compound  space group  system  experiment  theory  remark  result
monoclinic Ag2NiSn  Pm  +1.2% biaxial strain parallel to (001)  -  GGA-PBE  -  unit-cell edge length a 5.632 Å; unit-cell parameter b 4.546 Å; lattice parameter c 5.571 Å; ρ 9.220 g cm⁻³; mean nearest-neighbor separation 2.673 Å; distance from tin to the closest atom in its first coordination shell 2.583 Å
tetragonal Al2Ba3Hf3  P-4m2  P = 3 GPa  -  GGA-PBEsol  -  relative change in volume ΔV/V0 -6.832 %
trigonal AlB2P3  P3m1  uniaxially strained by +1% along [0001], zero transverse strain  -  GLLB-SC  -  direction-averaged hole mass mh (harmonic mean) 0.380 m_e
trigonal Mo3S7SeW  P3m1  -  -  PBE+D3(BJ)  -  unit-cell edge length a 3.165 Å; lattice parameter c 24.37 Å; ρ 6.087 g cm⁻³; mean nearest-neighbor separation 2.413 Å; distance from molybdenum to the closest atom in its first coordination shell 2.394 Å; distance from Mo to its farthest first-shell neighbor 2.514 Å
AlB2N3  Imm2  +2.25% shear strain between [010] and [001]  -  HSE06@PBE  -  calculated smallest direct gap 4.726 eV
orthorhombic indium monosulfide  -  shear strain of +4.5% between the [100] and [001] directions  -  GGA-PBEsol  -  energy difference ΔE with respect to the unstrained lattice 2.976 meV atom⁻¹; shear stress σs 0.915 GPa
trigonal Mo2S3Se3Ti  P3m1  -  -  SevenNet-l3i5 (machine-learned potential)  doubtful: it includes the strain energy of another functional's geometry  formation energy from the elements -0.8 eV per atom
trigonal MgO4Zn3  P3m1  +1% biaxial strain parallel to (11-20)  MgO4Zn3 (alloy, P63mc): band gap 3.83 eV (film, optical absorption)  GW (G0W0@PBE)  -  calculated E_gap 2.4 eV
orthorhombic HfMgNb2  Pmm2  P = 8 GPa  -  GGA-PBE  -  calculated E_gap 0.0 eV
tetragonal Al12MoTaTi2  P4/mmm  shear strain of +3% between the [110] and [001] directions  -  LDA  -  electronic DOS in a window of about ±0.4 eV centered on the Fermi energy 0.357 states/eV per atom
wurtzite magnesium telluride  P6_3mc  +2.4% (0001) biaxial strain, out-of-plane dimension fixed  -  GGA-PBEsol  -  mean nearest-neighbor separation 2.827 Å; distance from magnesium to the closest atom in its first coordination shell 2.827 Å; distance from Mg to its farthest first-shell neighbor 2.837 Å
tetragonal InN2Sc  P4/mmm  -  -  GGA-PBE  -  volume per atom 12 Å³/atom
Sn2HgSeTe2  P3m1  -  -  rSCAN  -  electronic DOS in a window of about ±0.2 eV centered on the Fermi energy 0.356 states/eV per atom
orthorhombic AlB7N8  Pmm2  P = 1 GPa  -  PBE+D3(BJ)  doubtful  direction-averaged hole mass mh (harmonic mean) 1.257 m_e
monoclinic Cu2O2Pb  C2/c  -2.25% biaxial strain parallel to (010)  -  SevenNet-0 (machine-learned potential)  -  energy difference ΔE with respect to the unstrained lattice 4.108 meV atom⁻¹; average in-plane stress (σxx + σyy)/2 (tensile > 0) -1.926 GPa
cubic C5Ge3  P-43m  with the lattice vectors of Si3C5  -  PET-OMAD-S (machine-learned potential)  -  lowest ω_opt(Γ) (< 0 if imaginary) 227.4 1/cm